C2H3N3S (P21/c): theory against experiment

### Volume
| source | value | notes |
|---|---|---|
| r²SCAN+rVV10 | 10.78 Å³/atom | calculated |
| experiment | 11.33 Å³/atom | 120 K, diffraction |